Computed values

CeTi₂B₆ [P6/mmm, hexagonal] by PBE -> V/N 9.7 Å³/atom
Ba₂CoTiO₆ [P3̄m1, trigonal] by r2SCAN+U -> V/N 14.0 Å³/atom
Mn2Be3Ge3 [P63/mcm] by r2SCAN -> V/N 13.3 Å³/atom
BaAg₂SnSe₄ [I4̄2m, tetragonal] by r2SCAN -> V/N 28.4 Å³/atom; vs expt.: BaAg2SnSe4 (I222): volume 27.81 Å³/atom (298 K, diffraction)
KMo₃Se₃ [P6₃/m, hexagonal] by r2SCAN -> V/N 23.5 Å³/atom
Hg3CrSe2F6 [P-3m1] by r2SCAN+U+rVV10 -> V/N 18.4 Å³/atom
Lu₄Ag₄O₉ [Pm, monoclinic] by r2SCAN -> V/N 14.7 Å³/atom
RuTcI₆ [P3̄1m, trigonal] by r2SCAN+rVV10 -> V/N 34.1 Å³/atom
Lu₄Cu₃ZnO₁₂ [Pm, monoclinic] by r2SCAN -> V/N 11.7 Å³/atom
RaLaCuSe₃ [Cmcm, orthorhombic] by r2SCAN -> V/N 29.1 Å³/atom
LiScTe2 [P-3m1] by r2SCAN -> V/N 26.0 Å³/atom
Mn3O4(OH)4 [P1] by r2SCAN+rVV10 -> V/N 7.6 Å³/atom
Ca₂Co₃O₈ [P1̄, triclinic] by r2SCAN+U+rVV10 -> V/N 11.0 Å³/atom
Rh₂Pt₇B [P6₃/mmc, hexagonal] by r2SCAN -> V/N 14.2 Å³/atom
Zr3AlN [Cmcm] by rev-vdW-DF2 -> V/N 17.3 Å³/atom
Rb₃CuF₅ [P4/mbm, tetragonal] by r2SCAN -> V/N 18.3 Å³/atom
NaMgI₃ [C2/m, monoclinic] by r2SCAN -> V/N 39.6 Å³/atom
Y₃Fe₂C₃ [I4/mmm, tetragonal] by r2SCAN -> V/N 16.1 Å³/atom
Cs₂AuSn [I4̄2m, tetragonal] by r2SCAN -> V/N 52.2 Å³/atom
Ca₄LaSb₄ [P6₃22, hexagonal] by PBE -> V/N 31.2 Å³/atom
W₂TeSeI₂ [Imm2, orthorhombic] by r2SCAN -> V/N 26.1 Å³/atom
Y₂ScAs₂ [P4/mbm, tetragonal] by PBE -> V/N 22.8 Å³/atom
La₂Cu₂Br [P6̄m2, hexagonal], NM calculation by r2SCAN -> V/N 26.1 Å³/atom
BaSm₃Fe₄O₁₁ [Pm, monoclinic] by HSE06 -> V/N 12.4 Å³/atom
GaTaO₄ [Pc, monoclinic] by r2SCAN -> V/N 10.2 Å³/atom
Rb₂CuMgF₆ [Pmmm, orthorhombic] by r2SCAN -> V/N 13.7 Å³/atom
ZrNi₃H₄ [Pmn2₁, orthorhombic] by r2SCAN -> V/N 8.0 Å³/atom
Cs2SnI2Br4 [Imm2] by r2SCAN+rVV10 -> V/N 38.1 Å³/atom
RbTlF₂ [R3̄m, rhombohedral] by r2SCAN -> V/N 22.0 Å³/atom
SrMnO₃ [Pm3̄m, cubic] by r2SCAN -> V/N 10.9 Å³/atom; vs expt.: SrMnO3 (P63/mmc): volume 11.64 Å³/atom (diffraction)
LuSBr [Pmmn] by r2SCAN -> V/N 29.3 Å³/atom
CsCoBr₃ [P6₃/mmc, hexagonal] by PBE -> V/N 32.8 Å³/atom